Simulation summary

According to GGA-PBEsol, monoclinic Na$_2$HPO$_4$ (dibasic sodium phosphate) (space group No. 4) has a V/N of 11 A^3/atom.

At the GGA-PBEsol level, MnPtNi6 (space group P4/mmm) shows a V/N of 11 A^3/atom.

At the GGA-PBEsol level, monoclinic Al2 In4 N3 P3 (space group No. 8) shows a V/N of 18 A^3/atom.

At the GGA-PBE level, ZnO (space group F-43m) (-0.8% uniaxial strain along [111]) shows a V/N of 12 A^3/atom. As measured, unstrained ZnO (P63mc) has a volume of 11.90 Å³/atom (298 K, diffraction).

According to MEAM (force field), L10 iron platinum (-1% (001) biaxial strain) has a V/N of 13 A^3/atom. Experimentally, unstrained FePt (P4/mmm) has a volume of 13.70 Å³/atom (diffraction).

At the GGA-PBEsol level, cubic perovskite barium metatitanate (-0.8% (001) biaxial strain) shows a V/N of 12 A^3/atom. As measured, unstrained BaTiO3 (Pm-3m) has a volume of 12.87 Å³/atom (diffraction).

At the GGA-PBE level, cubic CaH$_2$ (calcium dihydride) (space group No. 225) shows a V/N of 13 A^3/atom. In experiments on CaH2 (Pnma), the volume is 11.98 Å³/atom (diffraction).

At the r²SCAN level, rhombohedral Al2 C3 Zr5 (space group No. 166) (uniaxially strained by +1.5% along [11$\bar{2}$0]) shows a V/N of 17 A^3/atom.

At the MACE-MPA-0 (machine-learned potential) level, tetragonal Al1 Nb1 O6 Pb2 (space group No. 123) (+3.6% (110) biaxial strain) shows a V/N of 13 A^3/atom.

According to LDA, CdS (space group P63mc) (+0.5% biaxial strain in the (10-10) plane) has a V/N of 25 A^3/atom. When unstrained CdS (F-43m) is measured, the volume is 24.81 Å³/atom (diffraction).

According to SevenNet-0+D3(BJ) (machine-learned potential), rhombohedral Na1 S2 Yb1 (space group No. 166) (uniaxially strained by +1% along [0001]) has a V/N of 22 A^3/atom. Experimentally, unstrained Na1 S2 Yb1 (R-3m) has a volume of 22.07 Å³/atom (diffraction).

At the rev-vdW-DF2 level, hexagonal Br1 Sb1 Tl2 (space group No. 187) shows a V/N of 43 A^3/atom.

At the PET-MAD-S 1.6 (machine-learned potential) level, orthorhombic Al1 As3 In2 (space group No. 44) shows a V/N of 26 A^3/atom.

At the PET-OMat-S (machine-learned potential) level, In3Al2N2Sb3 (space group Imm2) shows a V/N of 24 A^3/atom.

At the GGA-PBEsol level, monoclinic Ge1 O8 Si2 W1 (space group No. 12) (uniaxially strained by +0.5% along [010]) shows a V/N of 9 A^3/atom.

At the PET-OMat-S (machine-learned potential) level, trigonal Ge2 Ni7 Si2 (space group No. 156) (external pressure of 4 GPa) shows a V/N of 12 A^3/atom.

According to AM05, LaTi2SbO6 (space group Cm) (at 16 GPa) has a V/N of 11 A^3/atom.

According to MACE-MPA-0 (machine-learned potential), L12 TiPt$_3$ (space group No. 221) (+1.2% (001) biaxial strain) has a V/N of 16 A^3/atom. Measurements on unstrained TiPt3 (Pm-3m) find a volume of 14.80 Å³/atom (diffraction).

At the SevenNet-0 (machine-learned potential) level, orthorhombic Ag2 Br1 F1 (space group No. 38) (external pressure of 8 GPa) (remark: doubtful: it relaxed to a cell whose proportions differ from the given one's by over 8%) shows a V/N of 17 A^3/atom.

According to PET-OMat-S (machine-learned potential), monoclinic B8 Cr1 Mo1 (space group No. 12) (uniaxially strained by -0.8% along [010]) has a V/N of 8 A^3/atom.

According to GGA-PBE, rhombohedral F1 Ni1 V1 (space group No. 160) (-2.25% (0001) biaxial strain) has a V/N of 11 A^3/atom.

According to GGA-PBE, hexagonal ordered Ru$_2$Si$_{0.5}$Ge$_{0.5}$ (space group No. 187) has a V/N of 14 A^3/atom.

According to PET-MAD-S 1.6 (machine-learned potential), tetragonal Al3 W1 (space group No. 139) has a V/N of 15 A^3/atom.

According to rev-vdW-DF2, hexagonal ordered W$_{0.5}$Mo$_{0.5}$Se$_2$ (space group No. 187) (-3.6% (0001) biaxial strain) has a V/N of 19 A^3/atom.